DFT results

Formula & Symmetry & Case & Method & Remark & Result & expt. \\
\hline
HgZnPI & Pmm2 & biaxially strained by +1% in the (001) plane & GGA-PBEsol & - & effective mass of electrons 0.15 m_0 & - \\
ordered W0.5Mo0.5O3 & Imma & - & PET-OMAD-S (machine-learned potential) & without LO-TO splitting & ω_max(Γ) 1024 cm⁻¹ & - \\
Hf2TiVN4 & P2/m & -2.4% biaxial strain parallel to (001), zero out-of-plane strain & GGA-PBE & - & density of states N(E) averaged over approximately EF ± 0.4 eV 0.367 states/eV per atom; highest spin moment of any atom 0.995 μB; strain energy Es 23.84 meV/atom; mean in-plane stress σ∥ (positive = tensile) -15.85 GPa & - \\
Fe4Ni & R-3m & - & GGA-PBEsol & - & net spin moment 2.2 μB per atom & Fe0.8Ni0.2 (alloy): saturation moment per atom = 2.22 μB \\
TiHf2NbO8 & Pmmm & +1.2% biaxial strain in the (100) plane & SevenNet-0 (machine-learned potential) & - & cell volume per atom 12 Å^3/atom & - \\
ZrSi2N4 & R3m & biaxially strained by +3.6% in the (0001) plane & GGA-PBEsol & - & length of lattice vector a 5.931 Å; unit-cell edge length c 14.40 Å; crystallographic density Dx 4.621 g/cm3; mean nearest-neighbour distance 1.882 Å; shortest bond length from N to its first coordination sphere 1.785 Å; maximum first-shell N–neighbour separation r_max 2.175 Å & - \\
InGaN2 & P-4m2 & +1% biaxial strain in the (001) plane & r²SCAN+D4 & - & cell volume per atom 13 Å^3/atom & - \\
BiScSeTe2 & - & nanosheet & GGA-PBEsol & - & heat of formation -0.8 eV per atom & - \\
K2PbSnF6 & P4/mmm & - & GGA-PBEsol & - & harmonic average of the effective mass of holes over crystal directions 0.262 m_0 & - \\
In2GaAlO6 & R3 & at 2 GPa & RPBE & - & calculated band gap 2.4 eV & - \\
MgSiO3 & C2/m & +0.75% uniaxial strain along [010] & GGA-PBE & - & length of lattice vector a 12.77 Å; cell length b 2.941 Å; unit-cell edge length c 5.633 Å; crystallographic density Dx 3.202 g/cm3; mean nearest-neighbour distance 1.713 Å; shortest bond length from O to its first coordination sphere 1.604 Å & unstrained MgSiO3 (enstatite, orthorhombic, Pbca): density = 3.2 g/cm³ \\
Pb2Si3C3Sn2 & R3m & - & rev-vdW-DF2 & - & crystallographic density Dx 6.826 g/cm3; mean nearest-neighbour distance 2.186 Å; length of lattice vector a 3.243 Å; unit-cell edge length c 61.88 Å; average distance from the Pb site to the atoms in its nearest-neighbour shell 3.094 Å & - \\
Cr3GaB4 & Pmmm & biaxially strained by +3.6% in the (001) plane & PBE+rVV10L & - & calculated band gap 0.0 eV & - \\
Zr4Bi5P3 & Pm & - & PET-OMat-S (machine-learned potential) & - & heat of formation -0.5 eV per atom & - \\
TiTaWN3 & Pm & pressure: 4.5 GPa & r2SCAN meta-GGA & - & cell volume per atom 10 Å^3/atom & - \\
tantala (Ta2O5) & Pmm2 & [001]–[100] shear strain: +0.75% & GGA-PBE & - & effective mass of electrons 0.57 m_0 & - \\
CoNiAl2 & P21 & uniaxially strained by -2% along [100] & GGA-PBEsol & - & cell volume per atom 12 Å^3/atom & - \\
monoclinic zinc tungstate & - & biaxially strained by +1% in the (001) plane & MACE-MPA-0 (machine-learned potential) & - & cell volume per atom 12 Å^3/atom & unstrained ZnWO4 (P2/c): volume = 11.07 Å³/atom (293 K, diffraction) \\
Ca3SnCl8 & P3m1 & - & DFT-LDA & - & cell volume per atom 26 Å^3/atom & - \\
W3GaC & Pm-3m & in the Mn3GaC lattice & PW91 & - & density of states N(E) averaged over approximately EF ± 0.2 eV 0.452 states/eV per atom & - \\
ordered In0.5Ga0.5P0.5Sb0.5 & P3m1 & - & GGA-PBE & - & length of lattice vector a 4.273 Å; unit-cell edge length c 7.168 Å; crystallographic density Dx 4.941 g/cm3; mean nearest-neighbour distance 2.594 Å; shortest bond length from P to its first coordination sphere 2.551 Å; maximum first-shell P–neighbour separation r_max 2.576 Å & - \\
Ti2NbVO8 & Pmmm & - & GGA-PBEsol & - & net spin moment 0.1 μB per atom & - \\
TiSi3O8 & R-3m & biaxially strained by -2.25% in the (11-20) plane & GGA-PBEsol & doubtful & strain energy Es 11.62 meV/atom & - \\
Au2PbP2 & Cmcm & - & r2SCAN meta-GGA & - & cell volume per atom 21 Å^3/atom & volume = 20.64 Å³/atom (diffraction) \\
PbSb2O6-type strontium metaantimonate & P-31m & - & PET-MAD-S 1.6 (machine-learned potential) & - & cell volume per atom 15 Å^3/atom & volume = 14.35 Å³/atom (294 K, diffraction) \\
Zr3SSe3Te2 & - & nanosheet & GGA-PBEsol & - & density of states N(E) averaged over approximately EF ± 0.2 eV 0.238 states/eV per atom & - \\
Co3Ni2Si10 & R-3m & biaxially strained by -2.4% in the (11-20) plane & GGA-PBE & - & cell volume per atom 13 Å^3/atom & - \\
HfSnSe2Te2 & - & sheet, on the lattice of HfTiSe2Te2 & r²SCAN+rVV10 & - & density of states N(E) averaged over approximately EF ± 0.2 eV 0.245 states/eV per atom & - \\
K2La2SiC3O12 & Pm & biaxially strained by +2.25% in the (001) plane & GGA-PBEsol & - & effective mass of electrons 0.97 m_0 & - \\
Mg2TiSiO6 & Cm & - & SevenNet-l3i5 (machine-learned potential) & - & bulk modulus B 91 GPa & - \\
FeCo4 & I4/mmm & uniaxially strained by +2% along [100] & LAK & - & density of states N(E) averaged over approximately EF ± 0.2 eV 0.620 states/eV per atom; spin polarization ratio near the Fermi energy -62.58 %; highest spin moment of any atom 2.848 μB & - \\
YScInN3 & P3m1 & biaxially strained by -1.5% in the (0001) plane & HSE06 hybrid DFT & - & calculated band gap 2.1 eV & - \\